Task: estimate the DFT-PBEsol result for orthorhombic Ti4Ru2Fe4Ir2Zn3Ga [No. 42] (6 GPa).
Answer: volume per atom 12.7 Å³/atom

Q: What does TM give for orthorhombic In5AlAs4Sb2 [No. 25]?
A: The volume per atom is 29.1 Å³/atom.

Q: What does PET-OMat-S (machine-learned potential) give for hexagonal CsNbS2 [No. 187]?
A: The volume per atom is 23.0 Å³/atom.

Q: What does DFT-PBEsol give for orthorhombic SrPd6Bi [No. 65]?
A: The volume per atom is 17.2 Å³/atom.

Q: What does DFT-r2SCAN give for trigonal CsCdInCl6 [No. 149]?
A: The volume per atom is 34.0 Å³/atom.

Task: estimate the DFT-r2SCAN result for tetragonal La4Ag3Au [No. 123].
Answer: volume per atom 27.5 Å³/atom

Task: estimate the PET-MAD-S 1.6 (machine-learned potential) result for tetragonal Ba2Au3Al4As [No. 115].
Answer: volume per atom 22.7 Å³/atom

Task: estimate the DFT-r2SCAN result for monoclinic MgZnSSe [No. 10].
Answer: volume per atom 18.3 Å³/atom

Task: estimate the PET-MAD-S 1.6+D3(BJ) (machine-learned potential) result for SbO2IF8 [P21/c] (at 8 GPa).
Answer: volume per atom 11.1 Å³/atom
Experiment gives SbO2IF8 (P21/c) at ambient pressure a volume of 14.60 Å³/atom (diffraction).

Q: What does DFT-r2SCAN give for rhombohedral NaCdI3 [No. 148]?
A: The volume per atom is 36.8 Å³/atom.

Q: What does MACE-MPA-0 (machine-learned potential) give for orthorhombic Ge2N2O [No. 44]?
A: The volume per atom is 14.1 Å³/atom.
In experiments on Ge2N2O (Cmc21), the volume is 13.68 Å³/atom (diffraction).

Q: What does DFT-PBEsol give for Na3TaF8 [C2/c] (-1% biaxial strain in the (100) plane)?
A: The volume per atom is 12.3 Å³/atom.
Experimentally, unstrained Na3TaF8 (C2/c) has a volume of 12.28 Å³/atom (153 K, diffraction).

Q: What does SevenNet-l3i5 (machine-learned potential) give for tetragonal Ca2FeO3Cl [No. 129] (-1% (001) biaxial strain)?
A: The volume per atom is 15.0 Å³/atom.
Measurements on unstrained Ca2FeO3Cl (P4/nmm) find a volume of 14.44 Å³/atom (diffraction).

Task: estimate the rVV10 result for rhombohedral Sr3Bi2Se4Te2 [No. 166].
Answer: volume per atom 32.6 Å³/atom

Q: What does DFT-r2SCAN give for hexagonal KS [No. 194] (wurtzite-type initial configuration)?
A: The volume per atom is 41.0 Å³/atom.

Task: estimate the r²SCAN+rVV10 result for orthorhombic VCr2InB4 [No. 47].
Answer: volume per atom 9.5 Å³/atom